Cu2MgO3 (space group #59); GGA-PBEsol; atomic volume: 10 Å³ per atom [experiment: volume 9.94 Å³/atom (diffraction)]